zircon-type calcium chromate by r²SCAN → mean atomic volume 13.8 Å³ per atom; vs expt.: volume = 13.89 Å³/atom (diffraction)